DFT results

Compound	Space group	Case	Method	Remark	Result	expt.
Co5Pt2Ni	R3m, No. 160	-	WC	-	N(E) within ~0.2 eV of E_F 1.061 states/eV per atom; degree of spin polarisation around E_F -68.59 %; max. atomic spin moment m_s 1.798 Bohr magnetons	-
ZrW2MoSi4	C2/m, No. 12	-	MACE-MPA-0 (machine-learned potential)	doubtful: it relaxed to a cell whose proportions differ from the given one's by over 8%; without LO-TO splitting	highest-frequency Γ mode without LO–TO splitting 410 cm^-1	-
Hf4CdC2As	P-6m2, No. 187	-	r2SCAN	-	volume per atom 16.7 Å3/atom	-
FeSnSi2	Cmcm, No. 63	-	r²SCAN-L	-	calculated bandgap energy 0.00 eV	-
MgZnSiAl2	I4mm, No. 107	in the MgZnGaAl2 lattice	HSE06	-	N(E) within ~0.2 eV of E_F 0.345 states/eV per atom	-
Ba3SrZn3Br14	P31m, No. 157	-	TM	doubtful: it includes the strain energy of another functional's geometry	formation energy -1.83 eV per atom	-
Lu2TiNbO7	Cmcm, No. 63	-	MACE-MPA-0 (machine-learned potential)	-	formation energy -3.13 eV per atom	-
TaV2Ni6Cd3	Cmmm, No. 65	-	PBEsol	-	N(E) within ~0.4 eV of E_F 0.816 states/eV per atom; G_Hill 57.70 GPa; Young's modulus E in the Hill approximation 155.2 GPa; Poisson's ratio (Voigt–Reuss–Hill average) 0.345; longitudinal wave speed c_L in a polycrystal 4.928 km s⁻¹; polycrystalline transverse sound velocity 2.395 km s⁻¹	-
BaFeSb2O6	R3, No. 146	-	PBEsol	-	lowest zone-center optical phonon frequency (negative if imaginary) 77.97 cm^-1	-
Y2Co5P2	P4/mmm, No. 123	-	PBEsol+SOC	-	net magnetic moment μ 0.06 μ_B/atom	-
MnWB	P4/mbm, No. 127	-	HISS	doubtful	volume per atom 12.3 Å3/atom	-
La4Bi3Te	Cmmm, No. 65	-	PBEsol	-	volume per atom 34.6 Å3/atom	-
C30H12O4	P-1	-	r²SCAN+rVV10	-	volume per atom 9.4 Å3/atom	volume = 9.64 Å³/atom (100 K, diffraction)
BaGd2Se3	C2/m	-	PBEsol	-	compression modulus 63 GPa	-
CoAl2Ga2	C2/m, No. 12	-	PBEsol	-	volume per atom 15.2 Å3/atom	-
C10H6Te2	P-1, No. 2	-2.4% biaxial strain parallel to (001)	M06-HF	-	calculated min. direct gap 7.931 eV	-
Sr2Ca2SiGe	Imma, No. 74	+3% biaxial strain parallel to (001)	r2SCAN	-	hole effective mass (harmonic mean over directions) 0.578 m_e; strain energy 7.605 meV per atom; mean in-plane stress σ_∥ (positive = tensile) 1.254 GPa	-
SrPd2GaP	I4mm	-	SevenNet-l3i5 (machine-learned potential)	without LO-TO splitting	highest-frequency Γ mode without LO–TO splitting 255 cm^-1	-
InBiSe2	R3m, No. 160	-	TASK	-	hole effective mass (harmonic mean over directions) 0.213 m_e	-
C5H10CdN4O4S2	P2_12_12_1, No. 19	at a pressure of 6 GPa	r²SCAN+D3(BJ)	doubtful: two programs disagree under rVV10	conduction-band effective mass 3.18 m_e	-
Mn2Rh3As	P-3m1, No. 164	-	PET-OMat-S (machine-learned potential)	-	G_Hill 41.99 GPa; Young's modulus E in the Hill approximation 115.9 GPa; elastic constant C11 237.6 GPa; elastic constant C12 136.7 GPa; elastic constant C13 109.7 GPa; elastic constant C33 266.2 GPa	-
Sc3CoGa3Ge2	P-62m, No. 189	uniaxially strained by +1.5% along [1-100], zero transverse strain	HSE12s	-	N(E) within ~0.2 eV of E_F 0.210 states/eV per atom; strain energy 2.189 meV per atom; σ (uniaxial, tension positive) 2.752 GPa	-
Cs2UO4	I4/mmm, No. 139	biaxially strained by +2.25% in the (001) plane, cell otherwise fixed	r2SCAN	-	mean NN distance 2.373 angstrom; d_min(Cs–first shell) 3.195 angstrom; longest center-to-vertex distance in the Cs coordination polyhedron 3.316 angstrom	-
MgSc2Ir	P4/mmm, No. 123	-	PET-OMat-S (machine-learned potential)	-	compression modulus 60 GPa	-